Simulation summary

Compound; Symmetry; System; experimental value; Method; Average volume per atom [Å³/atom]
rock-salt hafnium nitride; Fm-3m, No. 225; at 20 gigapascals; HfN (Fm-3m) at ambient pressure: volume 11.53 Å³/atom (diffraction); MACE-MPA-0 (machine-learned potential); 11.0
AlAuCl4; R-3m, No. 166; -; -; PBE+D3(BJ); 21.1
GaSbTi6; P-6m2, No. 187; -; -; PET-OMat-S (machine-learned potential); 17.1
CdS3SeZn3; Cm, No. 8; +1.6% equibiaxial strain in (001); -; DFT (LDA); 20.8
CdFH3Mg; Amm2, No. 38; -; -; DFT (r2SCAN); 11.5
Au6Cs4S5; P31m, No. 157; uniaxial [0001] strain of +0.5%; unstrained Au6Cs4S5 (P31m): volume 32.04 Å³/atom (diffraction); PET-OMat-S (machine-learned potential); 36.2
lithium indium selenide; Pna21, No. 33; -; -; DFT (PBEsol); 25.9
S7SeVW3; P3m1, No. 156; -1.2% equibiaxial strain in (0001); -; PBE+D3(BJ); 17.1
FeGe4Mn3; R3, No. 146; at 2 gigapascals; -; DFT (PBE); 13.1
Ta3Mo2CrN6; P3m1; -; -; PET-OMat-S (machine-learned potential); 10.3
AlAs3GaIn2Sb; Pmm2, No. 25; uniaxial [010] strain of -1%; -; PET-OMAD-S (machine-learned potential); 26.7
Pb2SeTe; R-3m, No. 166; -; -; PET-OMat-S (machine-learned potential); 32.6
zirconium disulfide; Pca21, No. 29; uniaxial [100] strain of +1.5%; -; GFN1-xTB (tight binding); 20.5
Ge3Si5; Cm, No. 8; uniaxial [100] strain of +1%; -; DFT (PBEsol); 21.1
C2GeSi11; R3m, No. 160; +2.4% equibiaxial strain in (0001); -; DFT (PBEsol); 17.9
Pt5Pd2NiSi8; Pm; -1.2% uniaxial strain along [010]; -; PET-OMat-S (machine-learned potential); 14.8
AlInPSb; R3m, No. 160; -; -; SevenNet-l3i5 (machine-learned potential); 28.5
CaO6SrTi2; Pmm2, No. 25; uniaxial [100] strain of +1.5%; -; PBE+U; 12.3
Nd2VCrO6; P4/mmm; at 8 GPa; -; DFT (PBE); 11.1
C2FeN2S2; P-1, No. 2; +0.8% equibiaxial strain in (001); unstrained C2FeN2S2 (C2/m): volume 16.92 Å³/atom (10 K, diffraction); rVV10; 15.8
Cs2F6Pd; Fm-3m, No. 225; uniaxial [111] strain of +2%; unstrained Cs2F6Pd (Fm-3m): volume 20.25 Å³/atom (diffraction); DFT (PBEsol); 20.1
AlGaP2; P3m1, No. 156; -; -; DFT (PBE); 20.8
PtOTe; P3m1; -; -; DFT (PBE); 17.3
C2HfY; R-3m, No. 166; -; -; DFT (PBEsol); 13.8
AlBN3Sc; P3m1, No. 156; -; -; DFT (r2SCAN); 10.2
Ti2Cl3I3; Pm; +0.75% uniaxial strain along [010]; -; PBE+D3(BJ); 29.6
BaCr3NiO8; R-3m, No. 166; -; -; PBE+U; 14.7
gray arsenic; R-3m, No. 166; -; volume 21.52 Å³/atom (299 K, diffraction); DFT (PBEsol); 20.9
zinc-blende ZnS; -; -1% equibiaxial strain in (001); unstrained ZnS (F-43m): volume 19.09 Å³/atom (diffraction); DFT (PBEsol); 19.0
Hf2O9Sr3Zr; P4/mmm, No. 123; +1.5% equibiaxial strain in (001); -; DFT (PBEsol); 14.2
LiO4Sn3; Cmmm, No. 65; at 20 gigapascals; -; DFT (PBE); 12.3
zinc aluminate spinel; Fd-3m, No. 227; -1.5% equibiaxial strain in (001); unstrained ZnAl2O4 (Fd-3m): volume 9.44 Å³/atom (diffraction); MACE-MPA-0 (machine-learned potential); 9.6